When AlAsSZn (space group #25) is calculated with r2SCAN, the modulus of rigidity (G) is 39 GPa and the modulus of elasticity in tension is 99 GPa.

We ran HSE06 on AsPSiZn (space group #24) and found that its theoretical E_gap is 1.81 eV.

We ran r2SCAN+rVV10 on AgBi2Y (space group #129) and found that its calculated density is 9.84 g/cc, its ΔE vs. competing phases is 36 meV atom⁻¹, its E_coh per atom is 3.69 eV/atom and its DOS(E_F) is 0.36 per eV per atom.

We ran r2SCAN+DMFT at 600 K, paramagnetic on O4RuTa (space group #109) (double counting: following, kelvin: 600) and found that its maximum persistent local magnetic moment along one axis in the paramagnetic state (DMFT) is 0.85 μB.

We ran the study of a defect (r2SCAN, against HSE06's band edges) on In on Ti's site in Y2Ti3O9 (space group Pnma) and found that its mid-gap defect formation energy in the most favourable chemical-potential limit is 1.35 eV.

When a neutral Se vacancy in InAsSe (space group Pnma) is calculated with r2SCAN+rVV10, the change in total supercell magnetisation on introducing a vacancy is 0.00 μB.

We ran r2SCAN on cesium lead iodide dibromide (space group #62) and found that its formation energy from the elements is -1.39 eV/atom.

When the (310) face of In2SSe2 (space group #109) is calculated with r2SCAN+rVV10 (remark: perhaps lowered by a distortion), the surface energy σ is 0.50 J/m².

When the (110) surface of SrCuGe3 (space group I4mm) is calculated with r2SCAN, the surface energy σ is 0.78 J/m².

When the (110) surface of Ho3Cu3Sb4 (space group I-43d) is calculated with r2SCAN, the surface energy σ is 1.09 J/m².

When AsLiRh2 (space group #225) is calculated with r2SCAN, the incompressibility is 183 GPa.

When a neutral v_N center in CN2Sc6 (space group #12) is calculated with r2SCAN, the change in total supercell magnetisation on introducing a vacancy is 0.77 μB.

We ran r2SCAN on the (10-12) face of AlBeLa3S7 (space group #173) and found that its surface energy σ is 0.70 J/m².

We ran r2SCAN+rVV10 on PrScSi (space group #139) and found that its formation energy from the elements is -0.71 eV/atom.

When GaLa3O6 (space group #36) is calculated with r2SCANh, the formation energy from the elements is -3.37 eV/atom.

We ran the study of a defect (r2SCAN, against HSE06's band edges, with one trapped carrier's self-interaction removed) on interstitial Cl in La4Ga6O15 (space group Ima2) and found that its mid-gap defect formation energy in the most favourable chemical-potential limit is 1.48 eV and its formation energy of the interstitial with the Fermi level at midgap, referenced to the pure element is 0.00 eV.

When CrO8PdW2 (space group #65) is calculated with r2SCAN, the volume is 11.1 Å³ per atom.

When spinel O4Sc2Zn is calculated with r2SCAN, the calculated density is 4.38 g/cc, the ΔE vs. competing phases is 41 meV atom⁻¹ and the E_coh per atom is 6.17 eV/atom.

We ran r2SCAN+rVV10 on the (10-10) face of CSn3Zr5 (space group #193) and found that its surface energy σ is 1.65 J/m².

We ran r2SCAN on Mn2O6Ti (space group #162) and found that its volume is 9.4 Å³ per atom.

We ran r2SCAN+rVV10 on the (012) face of Ba2Ga3Ge (space group #69) and found that its surface energy σ is 0.81 J/m².

We ran LDA on ErInRh (space group #189) and found that its volume is 19.4 Å³ per atom. As measured, ErInRh (P-62m) has a volume of 20.59 Å³/atom (diffraction).

When the (31-1) face of Na2Pb2S3 (space group #12) is calculated with r2SCAN+rVV10, the ionisation energy is 4.57 eV.

When a Tl_Al center in ordered AlSb0.5As0.5 (space group #122) is calculated with the study of a defect (r2SCAN+rVV10, against HSE06's band edges), the mid-gap defect formation energy in the most favourable chemical-potential limit is 0.74 eV.